Calculated properties

Crystal  Space group  System  experimental value  Functional  Remark  Result
Ti-Rh compound Ti₂Rh  I4/mmm  Ti-site Lu, 1 in every 18 substituted  -  r2SCAN meta-GGA  -  density of states within about 0.4 eV of the Fermi level 0.651 states/eV per atom
Sc-In-Al compound Sc₅In₂Al  I4/mmm  (100) face, 4.5-Å-thick slab  -  HISS  doubtful: it includes the strain energy of another functional's geometry  surface energy 1.04 J/m²
A15 Nb₃Al  -  Al-site Re, 1 in every 8 substituted  -  PET-OMAD-S (machine-learned potential)  -  substitution energy 0.01 eV
NbSn2S6  R-3  sheet, 2 layers  -  rVV10  doubtful: the cells may differ in a second way, such as a distortion that only some of them made, so their differences needn't come from the stated change  work function 6.12 eV
Zr₂S₃ (zirconium sulfide)  P3̄1c  Zr-site Ta (site 2 of 3), 1 in every 16 substituted  -  DFT-LDA  doubtful: it includes the strain energy of another functional's geometry  substitution energy 1.81 eV
MgPb2Se3  P-3m1  I substituting for Se (next to 6 Pb), 1 in 12  -  r2SCAN meta-GGA  -  computed widest gap near the Fermi level 0.552 eV; computed gap between filled and empty levels 0.000 eV
Ca3Zn  Cmcm  Zr substituting for Ca (6-fold site), 1 in 18  -  HSE06 hybrid DFT  doubtful  substitution energy 1.35 eV
Ca2Ir3AuGe4  P-4m2  neutral Au-on-Ge antisite (site 2 of 3), 30-atom cell  -  r2SCAN meta-GGA  doubtful: the average over energy may be far from the value at the Fermi level itself, and can even change the other way  density of states within about 0.4 eV of the Fermi level 0.543 states/eV per atom
stishovite (SiO₂)  P4₂/mnm  -  volume 7.77 Å³/atom (diffraction)  HSE06 hybrid DFT  -  volume 7.8 Å³ per atom
Ga7PAs2Sb4  Cm  Si substituting for As (site 2 of 2), 1 in 6  -  r2SCAN meta-GGA  -  substitution energy 1.23 eV
Ti-Au-Ga compound TiAu₂Ga  P4/mmm  neutral antisite Ga on the Au sublattice, 32 atoms per supercell, pure elements as reference  -  PET-OMat-S (machine-learned potential)  -  formation energy 0.27 eV
MgScNiCu  F-43m  -  -  DFT (PBEsol)  -  bulk modulus 99 GPa
Fe₃Te₄ (iron telluride)  R3̄  Te-site P (3-fold site), 1 in every 16 substituted  -  PBEsol+DMFT  -  largest lasting moment of a d shell in the paramagnet 1.635 μB; largest instantaneous moment of a d shell 2.300 μB
LaMn₆Sn₄Ge₂ (lanthanum manganese tin germanide)  P6/mmm  (101̄1) face, 12.2-Å-thick slab  -  r2SCAN meta-GGA  -  magnetic moment 1.76 μB per atom
ordered InTe₀.₅Se₀.₅  R3̄m  Se-site Cl, 1 in every 7 substituted  -  r2SCAN meta-GGA  -  lattice constant a 4.327 Å; lattice constant c 20.81 Å; mean distance from the doped site to its 6 nearest neighbours 3.110 Å; change in volume per atom 1.520 %
Ba3W2O9  R-3c  As substituting for W, 1 in 4  -  r2SCAN meta-GGA  -  net spin moment of the cell 1 μB; largest spin moment on one atom 0.175 μB
Ge₈Ru₂AsP₇  P1  closely spaced dopants  -  rev-vdW-DF2  doubtful: it includes the strain energy of another functional's geometry  interaction energy of the pair (negative for attraction) 0.008 eV
Fe₅B₂Si  Fmmm  Si-site Ga, 1 in every 4 substituted  -  HSE06 hybrid DFT  doubtful: it includes the strain energy of another functional's geometry  substitution energy 0.73 eV
Nb-W-Cr compound NbWCr₂  P4/mmm  W-site Mo, 1 in every 8 substituted  -  SG4  doubtful: it includes the strain energy of another functional's geometry  substitution energy 0.08 eV
AuGeP₂  I4̄2d  -  -  DFT (PBEsol)  without LO-TO splitting  highest zone-center phonon 356 cm⁻¹
Sr-Au-Sn compound SrAu₃Sn₂  C2/m  (100) face, 8.3-Å-thick slab  -  PET-MAD-S 1.6 (machine-learned potential)  -  surface energy 0.55 J/m²
Mg₂TeCl₂  R3̄m  Te-site Bi, 1 in every 7 substituted  -  DFT-LDA  doubtful: the moment doesn't fit the electron count, so bands are partly filled on this k-mesh  net spin moment of the cell 0.556 μB; largest spin moment on one atom 0.148 μB
Ag₂AuGaF₆ (silver gold gallium fluoride)  C2/m  (010) face, 4.3-Å-thick slab  -  r2SCAN meta-GGA  -  ionization energy 6.60 eV
MnWO₄ (manganese tungsten oxide)  Cmcm  -  -  PBEsol+DMFT  not the ground state  largest lasting moment of a d shell in the paramagnet 4.811 μB; largest instantaneous moment of a d shell 4.831 μB